Simulation summary

We ran HSE06 hybrid DFT on Cl substituting for I in RbAgI2 (I-4m2) (1 in 18) and found that its computed widest gap near the Fermi level is 3.269 eV and its computed gap between filled and empty levels is 3.269 eV.

We ran r2SCAN meta-GGA on rhombohedral Zn3Cd2S2Te3 (No. 160) and found that its computed widest gap near the Fermi level is 0.503 eV and its computed gap between filled and empty levels is 0.503 eV.

We ran HSE06 hybrid DFT on Sb substituting for Te in CuAlSeTe (Cc) (1 in 8) and found that its computed widest gap near the Fermi level is 1.818 eV and its computed gap between filled and empty levels is 0.000 eV.

As measured, undoped AgAlO2 (orthorhombic β, Pna21) has a band gap of 2.95 eV. We ran HSE06 hybrid DFT on a sulfur atom occupying an oxygen lattice site in 2H-silver aluminate (substituted fraction x = 1/16) and found that its computed widest gap near the Fermi level is 2.752 eV and its computed gap between filled and empty levels is 2.752 eV.

When a cadmium atom occupying a zinc lattice site (site 2 of 4) in tetragonal Zn8S7Se (No. 115) (Cd doping level: 6.25%) is calculated with HSE06 hybrid DFT, the computed widest gap near the Fermi level is 2.916 eV and the computed gap between filled and empty levels is 2.916 eV.

We ran PBEsol+D3(BJ) on tetragonal Al3GaP2As2 (No. 115) and found that its computed widest gap near the Fermi level is 1.415 eV and its computed gap between filled and empty levels is 1.415 eV.

We ran DD-RSH-CAM on KLaTi2O6 (Imm2) and found that its computed widest gap near the Fermi level is 4.427 eV and its computed gap between filled and empty levels is 4.427 eV.

We ran HSE06 hybrid DFT on orthorhombic Ga2In3As3Sb2 (No. 22) and found that its computed widest gap near the Fermi level is 0.260 eV and its computed gap between filled and empty levels is 0.260 eV.

When tetragonal TlFr4F5 (No. 79) is calculated with DD-PBE0, the computed widest gap near the Fermi level is 7.452 eV and the computed gap between filled and empty levels is 7.452 eV.

When Cd5S4Se (Cm) is calculated with GGA-PBEsol, the computed widest gap near the Fermi level is 0.652 eV and the computed gap between filled and empty levels is 0.652 eV.

We ran HSE06 hybrid DFT on a copper atom occupying a nickel lattice site in trirutile-type nickel tantalate (substituted fraction x = 1/4) (remark: doubtful: the moment doesn't fit the electron count, so bands are partly filled on this k-mesh) and found that its computed widest gap near the Fermi level is 2.519 eV, its computed gap between filled and empty levels is 0.000 eV, its net spin moment of the cell is 6 μB and its largest spin moment on one atom is 1.756 μB.

When trigonal AlGa7Se6S2 (No. 156) is calculated with SCAN0, the computed widest gap near the Fermi level is 2.644 eV and the computed gap between filled and empty levels is 2.644 eV.

When undoped ZnTiO3 (R-3) is measured, the band gap is 3.1 eV. When a beryllium atom occupying a zinc lattice site in ecandrewsite (zinc metatitanate) (substituted fraction x = 1/8) is calculated with optB88-vdW, the computed widest gap near the Fermi level is 2.952 eV and the computed gap between filled and empty levels is 2.952 eV.

When a neutral H interstitial in Pb7Se3Te4 (Cm) (42-atom cell) is calculated with HSE06 hybrid DFT, the computed widest gap near the Fermi level is 0.983 eV and the computed gap between filled and empty levels is 0.000 eV.

We ran DD-PBE0 on a niobium atom occupying a hafnium lattice site in orthorhombic Hf2LaNaO6 (No. 44) (substituted fraction x = 1/8) and found that its computed widest gap near the Fermi level is 3.306 eV, its computed gap between filled and empty levels is 2.177 eV, its net spin moment of the cell is 1 μB and its largest spin moment on one atom is 0.503 μB.

When an oxygen atom occupying a nitrogen lattice site in a sheet of zirconium nitride chloride (ZrNCl) (substituted fraction x = 1/8) is calculated with HSE06 hybrid DFT, the computed widest gap near the Fermi level is 3.073 eV and the computed gap between filled and empty levels is 0.000 eV.

When a neutral mercury-on-sulfur antisite defect (next to 4 Hg) in tetragonal Hg2CdS3 (No. 119) (30-site supercell) is calculated with GGA-PBEsol, the computed widest gap near the Fermi level is 0.574 eV and the computed gap between filled and empty levels is 0.036 eV.

As measured, undoped BiTaO4 (P-1) has a band gap of 2.77 eV (powder, UV-visible diffuse reflectance). When a lutetium atom occupying a tantalum lattice site (site 1 of 2) in triclinic bismuth tantalate (BiTaO4) (No. 2) (substituted fraction x = 1/4) is calculated with DD-PBE0, the computed widest gap near the Fermi level is 2.240 eV and the computed gap between filled and empty levels is 2.161 eV.

When a phosphorus atom occupying a nitrogen lattice site in monoclinic CuH6N2Br (No. 15) (substituted fraction x = 1/12) is calculated with r²SCAN0, the computed widest gap near the Fermi level is 4.508 eV and the computed gap between filled and empty levels is 4.508 eV.

We ran r²SCAN50 on As substituting for N (site 1 of 4) in In4Ga3N7 (I-4m2) (7.14% As) and found that its computed widest gap near the Fermi level is 2.905 eV and its computed gap between filled and empty levels is 2.905 eV.

When an isolated sheet of hafnium molybdate (HfMo2O8) is calculated with HSE06 hybrid DFT, the computed widest gap near the Fermi level is 4.721 eV and the computed gap between filled and empty levels is 4.721 eV.

When a neutral vacant rubidium site in hexagonal VRbBr3 (No. 194) (30-site supercell) is calculated with HSE06 hybrid DFT, the computed widest gap near the Fermi level is 2.520 eV, the net spin moment of the cell is 17 μB and the largest spin moment on one atom is 2.461 μB.

We ran HSE12s on an isolated sheet of Mo2W3S10 and found that its computed widest gap near the Fermi level is 2.154 eV and its computed gap between filled and empty levels is 2.154 eV.

We ran HSE06 hybrid DFT on a lead atom occupying a bismuth lattice site in rhombohedral TaBiCa2O6 (No. 148) (substituted fraction x = 1/4) and found that its computed widest gap near the Fermi level is 2.096 eV and its computed gap between filled and empty levels is 0.000 eV.

In the lab, undoped PbO (P4/nmm) shows a band gap of 1.94 eV (300 K, optical absorption). We ran DD-r²SCANH on an iridium atom occupying a lead lattice site in alpha-lead(II) oxide (substituted fraction x = 1/16) and found that its computed widest gap near the Fermi level is 1.631 eV, its computed gap between filled and empty levels is 1.631 eV and its net spin moment of the cell is 1 μB.

We ran r2SCAN meta-GGA on As substituting for Se (next to 4 Ca) in BaCa2MgSe4 (Cmcm) (1 in 16) (remark: doubtful) and found that its computed widest gap near the Fermi level is 0.883 eV.

We ran LAK on monoclinic Tl3AgTe2 (No. 14) and found that its computed widest gap near the Fermi level is 0.980 eV and its computed gap between filled and empty levels is 0.980 eV.

We ran HLE17 on a neutral vacant oxygen site (next to 3 Sn and 1 Zn) in monoclinic ZnSnO2 (No. 6) (32-site supercell) and found that its computed widest gap near the Fermi level is 0.822 eV and its computed gap between filled and empty levels is 0.822 eV.

We ran HISS on Te substituting for I in a sheet of LaPtI (1 in 8) and found that its computed widest gap near the Fermi level is 0.733 eV, its computed gap between filled and empty levels is 0.088 eV, its net spin moment of the cell is 1 μB and its largest spin moment on one atom is 0.080 μB.

We ran HISS on tetragonal NiMg7O8 (No. 123) and found that its computed widest gap near the Fermi level is 4.734 eV, its computed gap between filled and empty levels is 4.734 eV and its largest spin moment on one atom is 1.772 μB.

When trigonal Si10C9Br (No. 156) (middle impurity pair) is calculated with HSE06 hybrid DFT, the computed widest gap near the Fermi level is 1.037 eV and the computed gap between filled and empty levels is 0.676 eV.

We ran GGA-PBEsol on a hafnium atom occupying a niobium lattice site in palmierite-type Nb2Ba3O8 (No. 166) (substituted fraction x = 1/4) and found that its computed widest gap near the Fermi level is 4.278 eV and its computed gap between filled and empty levels is 0.000 eV.